WC run on F6FeGaIn in #5, spins up-down-up-down finished: maximum site-projected spin moment = 3.634 μB, energy relative to the FM-initialized state = 0.865 meV per Fe atom
PBEsol run on F6MgMnPb in #149 finished: net magnetic moment μ = 0.56 μ_B/atom
PBEsol+DMFT run on Co4CuNi3 in #10 finished: maximum long-time d-shell magnetic moment in the paramagnetic phase = 1.020 μB, maximum short-time (τ = 0) d-shell moment = 1.661 μB, quasiparticle mass enhancement 1/Z = 2.404
PET-OMAD-S+D3(BJ) (machine-learned potential) run on tetragonal zircon BiO4V in #141, +1.5% uniaxial strain along [001] finished: V/N = 14.0 Å³/atom; vs observed: unstrained BiO4V (I41/amd): volume = 14.63 Å³/atom (diffraction)
HSE06 run on Cl2HNa in #58, +3% uniaxial strain along [010] finished: electron effective mass = 0.43 m₀
rVV10 run on C11H13ClN2O in #2 (remark: doubtful) finished: electron effective mass = 5.33 m₀
PBEsol run on MgPbZnSe3 in P63mc, at 6 GPa finished: V/N = 25.1 Å³/atom
r2SCAN run on GaAl4N2As3 in I-4m2 finished: V/N = 17.2 Å³/atom
DSH run on I4MgV in #10 finished: computed band gap E_g = 5.04 eV
BEEF-vdW run on Co4RhRu in #12 finished: computed band gap E_g = 0.00 eV
PBEsol run on FePd6Pt2 in #12, +4.5% shear strain between [001] and [010] finished: average nearest-neighbor distance ⟨d_NN⟩ = 2.658 Å, minimum distance from Fe to its nearest neighbors = 2.639 Å, maximum first-shell bond length around iron = 2.772 Å
TASK run on O3PbZn2 in #71 finished: computed band gap E_g = 2.61 eV
TM run on Pd2CuIn in P4/mmm, +2% biaxial strain in the (110) plane finished: computed band gap E_g = 0.00 eV
SG4 run on AlBiHRb in #156 finished: directional harmonic mean hole mass ⟨1/m_h*⟩⁻¹ = 0.099 m₀, modulus of rigidity (Hill average) = 14.62 GPa, Young's modulus E in the Hill approximation = 36.39 GPa, elastic stiffness c11 = 61.93 GPa, elastic stiffness c12 = 19.96 GPa
PBEsol run on HfPdPb in F-43m finished: V/N = 21.5 Å³/atom
AM05 run on Rb2MoBr5I in I4mm (remark: doubtful: it includes the strain energy of another functional's geometry) finished: formation energy = -1.08 eV atom⁻¹
BEEF-vdW run on Fe2Ni in #71, +2% biaxial strain in the (010) plane finished: net magnetic moment μ = 1.96 μ_B/atom
r2SCAN run on NbO4W in #65 finished: formation energy = -2.38 eV atom⁻¹
r2SCAN+rVV10 run on naphthalene (C10H8), at 1 GPa finished: V/N = 8.4 Å³/atom; vs observed: C10H8 (P21/c) at ambient pressure: volume = 10.22 Å³/atom (173 K, diffraction)
HSEsol run on MgMnIrPt in F-43m (remark: not the ground state) finished: min. optical phonon freq. at Γ (imag. as negative) = 138.7 1/cm
PBEsol+DMFT run on AgCr4MnSe8 in F-43m finished: maximum long-time d-shell magnetic moment in the paramagnetic phase = 4.326 μB, maximum short-time (τ = 0) d-shell moment = 4.392 μB
r2SCAN-L run on Mg4PbS3Se2 in #107 finished: computed smallest direct gap = 1.319 eV
PBEsol run on Ag2IrMn3 in #6 finished: V/N = 14.5 Å³/atom
rVV10 run on BF15O3Te3 in #176, -1.5% biaxial strain in the (0001) plane finished: E(ε) − E(0) = 1.150 meV per atom, half-trace of the in-plane stress tensor (compression negative) = -0.912 GPa
PBEsol run on Br6K2LiSc in #124 finished: directional harmonic mean hole mass ⟨1/m_h*⟩⁻¹ = 3.216 m₀, median photon energy of the optical transitions = 7.310 eV, E − E(I4/m ordering) = 30.03 meV per atom
r2SCAN run on AgAu2Sb in #123 finished: V/N = 21.7 Å³/atom
HSE06 run on beta-Br3CsPb, -1% uniaxial strain along [001] finished: electron effective mass = 0.23 m₀
PBEsol run on CoPt4Si3 in #12 finished: volumetric mass density = 13.91 g/cm3, average nearest-neighbor distance ⟨d_NN⟩ = 2.375 Å, lattice constant a = 9.483 Å, b-axis lattice constant = 3.487 Å, lattice parameter c = 8.111 Å, conventional unit-cell parameter β = 124.7 degrees
rev-vdW-DF2 run on MoReS3Se in #156, at 4 GPa finished: near-E_F spin polarization = 7.02 %, maximum site-projected spin moment = 0.212 μB
LDA run on LiAlS2 in I-42d finished: min. optical phonon freq. at Γ (imag. as negative) = 128.1 1/cm
r2SCAN run on PbSSe in #127 finished: lattice constant a = 6.323 Å, lattice parameter c = 7.670 Å, volumetric mass density = 6.893 g/cm3, average nearest-neighbor distance ⟨d_NN⟩ = 2.529 Å
PBEsol run on CdCu2S3SeSn in #1 finished: V/N = 21.5 Å³/atom